Computed values

* Pt5InGe (P4/mmm), -1.5% biaxial strain in the (001) plane: r2SCAN+SOC calculated bandgap 0.00 eV
* Mg₂In₂Se₃Te₂ (#164): r2SCAN+D3(BJ) atomic volume 28.1 A^3/atom
* Ni₂Cu₄Al₉ intermetallic (#164), at 15 GPa: r2SCAN DOS near EF (about ±0.4 eV) 0.197 states/eV per atom
* YHfPt₂ intermetallic (#123): AM05 DOS near EF (about ±0.2 eV) 0.751 states/eV per atom, Fermi velocity averaged over the Fermi surface 4.568 10⁵ m/s
* Hf₃AlC (hafnium aluminum carbide) (#63): HSE06 (remark: doubtful: it includes the strain energy of another functional's geometry) ΔEf -0.69 eV atom⁻¹
* Cu₂ZnCdGa₂S₆ (#1), +1.2% biaxial strain in the (001) plane: PBEsol hole conductivity effective mass (directional harmonic mean) 0.301 m_0, ΔE vs. the undeformed cell 2.674 meV/atom, average in-plane stress (tensile positive) 1.817 GPa
* SiSn (#164), +2% uniaxial strain along [11-20], other dimensions held: HSE06 (remark: doubtful) calculated bandgap 0.68 eV
* WMoS2Se2 (P-6m2): r2SCAN+D3(BJ) calculated direct gap Eg,dir 0.671 eV; vs measured: WMoS2Se2 (alloy, P63/mmc): optical gap 1.74 eV (nanostructure, UV-Vis absorbance)
* PbMn2F6 (P-31m), spins alternating (11-20) planes: PBEsol0 largest atomic spin magnetic moment 4.635 μ_B
* SrLaPt2P2 (P-3m1), -1% biaxial strain in the (0001) plane: HSE06 DOS near EF (about ±0.2 eV) 0.154 states/eV per atom
* BSb (#136): HSE06 calculated direct gap Eg,dir 1.353 eV, hole conductivity effective mass (directional harmonic mean) 0.268 m_0
* Ag₅Te₂Cl (#12), on the lattice of Ag5Se2Cl: PBE0-1/3 calculated bandgap 2.60 eV
* CrRh₄NiGa₂ intermetallic (#123): PBEsol magnetization M 0.44 μ_B/atom
* V₂Si (vanadium silicide) (#139): PET-OMat-S (machine-learned potential) c44 88.15 GPa, VRH Poisson's ratio 0.310, polycrystalline longitudinal elastic wave velocity vl 7.345 km/s, transverse acoustic velocity vT in polycrystalline form 3.851 km/s, elastic-constant Debye temperature TD 543.8 K
* Sc₃Sb₂Te (#12), C2/m order: LAK DOS near EF (about ±0.4 eV) 0.429 states/eV per atom
* CrPd₃ intermetallic (#139), -0.8% biaxial strain in the (001) plane: SevenNet-l3i5 (machine-learned potential) ΔE vs. the undeformed cell 0.977 meV/atom, average in-plane stress (tensile positive) -1.348 GPa
* MoSn₃S₇Te (#156): rev-vdW-DF2 atomic volume 22.6 A^3/atom
* RuNi2Al3 (P-3m1): MACE-MPA-0 (machine-learned potential) ΔEf -0.67 eV atom⁻¹
* Rh₂CoPb intermetallic (#139): AM05 (remark: doubtful: it includes the strain energy of another functional's geometry) ΔEf 0.13 eV atom⁻¹
* NaSb3O4Br2 (Amm2): PBEsol transverse acoustic velocity vT in polycrystalline form 2.237 km/s, elastic-constant Debye temperature TD 284.3 K
* Ti₄Mo₃ intermetallic (#166): SevenNet-0 (machine-learned potential) bulk modulus B 174 GPa
* CaCrF₆ (calcium chromium fluoride) (#166), on the lattice of SrCrF6: r2SCAN mean nearest-neighbour distance 1.938 Å, average nearest-neighbor distance at the 12-coordinate Ca site 2.686 Å
* MgAg₂SnTe₃Se (#38), Cm order with 42% unlike pairs: PBE0 calculated bandgap 1.20 eV
* BaMn₂Si₂ (barium manganese silicide) (#139): HSE06 (remark: doubtful: it relaxed to a cell whose proportions differ from the given one's by over 8%) wavenumber of the lowest-lying optical phonon at the Brillouin zone centre (negative if imaginary) 120.9 1/cm
* ZrIr₃Ga₂ intermetallic (#123), at 5 GPa: r2SCAN+SOC atomic volume 14.7 A^3/atom
* Mg₂Cd₂ZnTe₅ (magnesium cadmium zinc telluride) (#44): PBEsol bulk modulus B 41 GPa
* In₂GaSb₃ (indium gallium antimonide) (#12): PBEsol+D3(BJ) (remark: doubtful: it includes the strain energy of another functional's geometry) ΔEf 0.00 eV atom⁻¹
* Cs2Sr2PAs (P4mm): HSE06 calculated direct gap Eg,dir 1.919 eV
* Ti₃TaAl₂N₂ (titanium tantalum aluminum nitride) (#156): r2SCAN a 2.984 Å, lattice constant c 13.78 Å, ρ_calc 6.355 g cm⁻³, mean nearest-neighbour distance 2.275 Å
* TiGeSi₂O₈ (#6): MACE-MPA-0 (machine-learned potential) (remark: without LO-TO splitting) top zone-centre optical mode 880 1/cm
* WTiSn2Se8 (C2/m), +1% biaxial strain in the (001) plane, other dimensions held: MACE-MPA-0 (machine-learned potential) ΔE vs. the undeformed cell 0.969 meV/atom, average in-plane stress (tensile positive) 0.583 GPa
* trigonal Se (P3121): HSE06+D3 calculated bandgap 2.10 eV; vs measured: band gap 1.74 eV (hexagonal, 300 K)